## Cd₂OTe (space group I4̄2d, #122)
HSE06+D3 results
net magnetic moment μ: 0.0 μB/atom

## CuPt-ordered Ga₀.₅Al₀.₅As (space group R3m, #160)
ensemble Monte Carlo (on r2SCAN's valleys corrected by HSE06) results
electron drift velocity reduction from E_peak to 2E_peak: 28 %
maximum electron drift velocity: 1.56 10⁷ cm/s
field E at which electron vd reaches 90% of v_max: 4.5 kV/cm
Monte Carlo electron mobility along the field: 4800 cm²/Vs
field E_peak of maximum electron drift velocity: 6.4 kV/cm
electron ⟨E⟩ at 100 kV/cm: 0.480 eV

## MgZn3O4 (space group P3m1)
DFT-HSE06 results
calculated Eg: 2.9 eV
experiment: Mg0.25Zn0.75O (alloy, wurtzite, P63mc): band gap 3.8 eV (film, 300 K, optical absorption)

## Ag₂CdSiSe₂S₂ (space group C2, #5)
G0W0 from r2SCAN (with r2SCAN's spin-orbit coupling added) results
minimum vertical band gap from one-shot GW with spin-orbit coupling: 1.94 eV
calculated G0W0+SOC direct–fundamental gap difference: 0.11 eV

## hafnium zinc oxide (Hf₃ZnO) (space group Cmcm, #63)
DFT-r2SCAN results
V/N: 16 Å³ per atom

## KSmS2 (space group R-3m), (10-17) surface
r2SCAN+rVV10 results
γ_surf: 0.6 J m⁻²

## Bi₃Cu₂Sb₃O₁₄ (space group R3̄m, #166)
DFT-r2SCAN results
remark: the magnetic order is undecided
largest local moment: 0.77 μB
net magnetization: 0.08 T
magnitude of the spin polarization at the Fermi level: 100 %
energy gain of the FM state over the most stable alternative spin configuration: 1 meV per magnetic atom

## barium bismuth oxide (BaBi₂O₆) (space group P3̄1m, #162)
r2SCAN+rVV10 results
V/N: 17 Å³ per atom